At the GGA-PBE level, cubic SrTiO3 [Pm-3m] shows a volume of 12.2 Å^3/atom. In experiments on it, the volume is 11.85 Å³/atom (diffraction).
According to GGA-PBE, ordered Hf0.5Ti0.5O2 [Pc, no. 7] (-0.5% biaxial strain parallel to (001)) has a lattice parameter a of 4.952 Å, a b-axis length of 4.960 Å, a unit-cell parameter c of 5.390 Å, a density of 7.329 g/cm^3, an average nearest-neighbor distance ⟨dNN⟩ of 1.919 Å and a shortest O nearest-neighbour distance of 1.842 Å. When unstrained Hf0.5Ti0.5O2 (Pbcn) is measured, the density is 7.21 g/cm³.
At the MACE-MPA-0 (machine-learned potential) level, Cd2PI [R-3m, no. 166] shows a volume of 26.2 Å^3/atom.
According to GGA-PBEsol, ordered W0.5Mo0.5S3 [Amm2, no. 38] has a density of 3.318 g/cm^3, an average nearest-neighbor distance ⟨dNN⟩ of 2.153 Å, a lattice parameter a of 7.368 Å, a unit-cell parameter c of 5.844 Å and an average S-site bond length (first coordination sphere) of 2.185 Å.
According to GGA-PBE, In3Al3PAs5 [P3m1, no. 156] has a formation energy per atom of -0.34 eV atom⁻¹.
At the GGA-PBE level, D022 ZrAl3 [I4/mmm] shows a density of electronic states g(E) within roughly 0.2 eV on either side of the Fermi level of 0.347 states/eV per atom and an average electron speed at the Fermi level of 5.902 10⁵ m/s.
According to Stillinger-Weber (force field), zinc-blende ZnSe [F-43m] (-1% uniaxial strain along [111]) has a strain energy of 0.548 meV atom⁻¹ and a uniaxial stress (tension positive) of -0.764 GPa.
According to SevenNet-l3i5 (machine-learned potential), ordered Ta0.5Nb0.5N [Imm2, no. 44] has a formation energy per atom of -0.98 eV atom⁻¹.
At the GGA-PBE level, Li5AsO [F-43m, no. 216] shows a calculated bandgap energy of 0.36 eV.
According to PET-OMat-S (machine-learned potential), Co6PtNi [P-6m2, no. 187] (uniaxial strain ε = -1% along [11-20]) has a strain energy of 0.881 meV atom⁻¹ and a uniaxial stress (tension positive) of -2.523 GPa.
At the AM05+SOC level, CsCl-type SiRu [Pm-3m] (-1.6% biaxial strain in the (001) plane) shows a volume of 12.0 Å^3/atom.
At the GGA-PBEsol level, ordered In0.75Ga0.25AlO3 [R3, no. 146] (pressure: 5 GPa) shows a hole effective mass (harmonic mean over directions) of 2.635 m₀.
According to GGA-PBE, ordered Zr0.5Ti0.5Ge0.5Si1.5 [C2, no. 5] has a volume of 15.9 Å^3/atom.
At the MACE-MPA-0 (machine-learned potential) level, CuBSi [P63/mmc, no. 194] shows a volume of 11.8 Å^3/atom.
According to rev-vdW-DF2, ordered Hg0.5Zn0.5Te [R3m, no. 160] (+2% biaxial strain parallel to (0001)) has a volume of 34.0 Å^3/atom.
According to GGA-PBE, Co4SnP10 [R3m, no. 160] has a volume of 16.3 Å^3/atom.